Computed values

formula; symmetry; system; method; result; measured
MoSi7C8; #119; silicon-site bismuth (site 2 of 2), 1/14 substitution; rev-vdW-DF2; "mean density of states in a window of roughly ±0.4 eV centred on EF 0.315 states/eV per atom; net magnetic moment of the simulation cell (spin only) 0.002 μB; highest spin magnetic moment among all atomic sites 0.001 μB"; -
SrRhGeSi2; #107; silicon-site arsenic, 1/10 substitution; r2SCAN meta-GGA; mean density of states in a window of roughly ±0.4 eV centred on EF 0.335 states/eV per atom; -
L10 AuCu; -; copper-site manganese, 1/16 substitution; optB88-vdW; "mean density of states in a window of roughly ±0.4 eV centred on EF 0.308 states/eV per atom; spin polarization near the Fermi level -9.47 %; net magnetic moment of the simulation cell (spin only) 4.177 μB; highest spin magnetic moment among all atomic sites 3.808 μB"; -
In2Al2NAs3; #38; indium-site cadmium (next to 2 As and 2 N), with 12.5% cadmium; DFT (PBEsol); mean density of states in a window of roughly ±0.4 eV centred on EF 0.254 states/eV per atom; -
ZrIrRhIn; #119; -; r2SCAN meta-GGA; mean density of states in a window of roughly ±0.4 eV centred on EF 0.285 states/eV per atom; -
Hf3Ge2; #127; -; HSE06 hybrid DFT; mean density of states in a window of roughly ±0.4 eV centred on EF 0.497 states/eV per atom; -
ordered PtS0.4Se1.2Te0.4; #8; -; GFN1-xTB (tight binding); mean density of states in a window of roughly ±0.4 eV centred on EF 0.304 states/eV per atom; -
Fe3Si; #225; -; optB86b-vdW; "mean density of states in a window of roughly ±0.4 eV centred on EF 0.949 states/eV per atom; spin polarization near the Fermi level 21.38 %; highest spin magnetic moment among all atomic sites 2.424 μB"; ordered moment 1.2 μB (for Fe)
Fe3Co; #129; neutral missing iron atom (site 1 of 3), 32 atoms/cell; r2SCAN meta-GGA; "mean density of states in a window of roughly ±0.4 eV centred on EF 0.427 states/eV per atom; spin polarization near the Fermi level -39.98 %; net magnetic moment of the simulation cell (spin only) 77.4 μB; highest spin magnetic moment among all atomic sites 3.004 μB"; -
Nb3Au2; #139; gold-site copper, 1/10 substitution; r²SCAN-L; mean density of states in a window of roughly ±0.4 eV centred on EF 0.654 states/eV per atom; -
cubic perovskite SrFeO3; Pm-3m; Zn substituting for Fe, 1 in 8; DFT (PBEsol); "mean density of states in a window of roughly ±0.4 eV centred on EF 0.196 states/eV per atom; spin polarization near the Fermi level -21.09 %; net magnetic moment of the simulation cell (spin only) 22.98 μB; highest spin magnetic moment among all atomic sites 2.590 μB"; -
NbW3Mo2; #123; tungsten-site manganese (next to 8 W), 1/12 substitution; r2SCAN meta-GGA; "mean density of states in a window of roughly ±0.4 eV centred on EF 0.499 states/eV per atom; spin polarization near the Fermi level 12.86 %; net magnetic moment of the simulation cell (spin only) 2.876 μB; highest spin magnetic moment among all atomic sites 3.222 μB"; -
Ni3Sn2; #12; tin-site arsenic (6-fold site), 1/12 substitution; DFT (PBEsol); mean density of states in a window of roughly ±0.4 eV centred on EF 0.578 states/eV per atom; -
rhombohedral LaCuO3; -; copper-site tantalum, 1/8 substitution; DFT (PBEsol); mean density of states in a window of roughly ±0.4 eV centred on EF 0.270 states/eV per atom; -
TiVRuSn; #216; -; r2SCAN meta-GGA; "mean density of states in a window of roughly ±0.4 eV centred on EF 0.199 states/eV per atom; spin polarization near the Fermi level -74.27 %; highest spin magnetic moment among all atomic sites 2.398 μB"; -
VMo; #59; vanadium-site tantalum (next to 8 Mo and 6 V), with 6.25% tantalum; DFT (PBEsol); mean density of states in a window of roughly ±0.4 eV centred on EF 0.839 states/eV per atom; -